First-principles data

According to r²SCAN, Nb2InB2 [P4/mbm] has a V/N of 13.2 Å^3/atom. As measured, FeO2H (Cmcm) has a volume of 9.26 Å³/atom (diffraction). At the r2SCAN+U level, γ-FeO2H [Cmcm] shows a V/N of 8.8 Å^3/atom. According to r²SCAN, CeAc3O6 [P3m1] has a formation energy from the elements of -3.59 eV atom⁻¹. According to r²SCAN, KPaO3 [Fd-3m] has a calculated VBM–CBM gap of 3.29 eV. According to PBE, Mo2ReB3 [Cmcm] has a V/N of 10.3 Å^3/atom. At the r2SCAN+U level, Ni9O10 [P2/m] shows a ρ of 6.35 g/cm³. According to r2SCANh, Sr2Ta2O7 [Cmcm] has a formation energy from the elements of -3.34 eV atom⁻¹. At the r2SCAN+rVV10 level, YFeB [P4/nmm] (remark: the magnetic order is undecided) shows a magnetic moment per atom of 0.54 μ_B/atom. At the PBE level, Nb2B5 [C2/m] shows a V/N of 9.6 Å^3/atom. According to r²SCAN, BOF [P63] has a ρ of 2.47 g/cm³, an energy relative to competing phases of 67 meV atom⁻¹ and a cohesion energy of 6.00 eV atom⁻¹. According to r²SCAN, CaCdZn [P-6m2] has a V/N of 23.7 Å^3/atom. According to r2SCANh, Cu2TiGa [Fm-3m] has a V/N of 13.2 Å^3/atom.